| Compound | Space group | Case | observed | Theory | Remark | Result |
|---|---|---|---|---|---|---|
| SnS | P2_1/m, #11 | +1% biaxial strain in the (001) plane | unstrained SnS (Pnma): electron mass 0.45 m_e (density-of-states, approximate) | rev-vdW-DF2 | - | electron band mass 0.21 mₑ |
| wolframite-type NiMoO4 | P2/c | at 10 GPa | NiMoO4 (C2/m) at ambient pressure: ordered moment 1.45 μB (for Ni, 1.5 K, neutron powder diffraction) | DFT-r2SCAN | - | largest local spin magnetic moment μ_spin 1.604 μB |
| Ga6NiEu | P4/mmm, #123 | - | - | DFT-HSE06 | - | minimum optical phonon frequency ω_min at the Γ point (imaginary modes negative) 64.37 cm-1 |
| CoIr4Ta3 | P4/mmm, #123 | on the lattice of Ta3Ir4Al | - | DFT-PBEsol | - | density of states within about 0.2 eV of the Fermi energy 0.935 states/eV per atom; spin polarization near the Fermi level -17.82 %; largest local spin magnetic moment μ_spin 1.876 μB |
| AlFe3 | Fm-3m, #225 | -0.75% uniaxial strain along [110] | unstrained AlFe3 (Fm-3m): saturation moment per atom 1.3 μB | HSEsol | - | net spin moment 1.99 Bohr magnetons per atom |
| ZnCd2Pb2Se5 | Cm, #8 | - | - | DFT-r2SCAN | - | electron band mass 0.95 mₑ |
| LaCa3NP2 | Immm, #71 | - | - | DFT-r2SCAN | - | unit-cell parameter a 4.667 angstrom; cell parameter along the b axis 4.796 angstrom; c 15.01 angstrom; ρ_calc 3.313 g/cm3; nearest-neighbor distance averaged over all atoms 2.567 angstrom |
| AlPd2Pt | Fmmm, #69 | - | - | EAM (force field) | doubtful | atomic volume 14.9 Å^3/atom |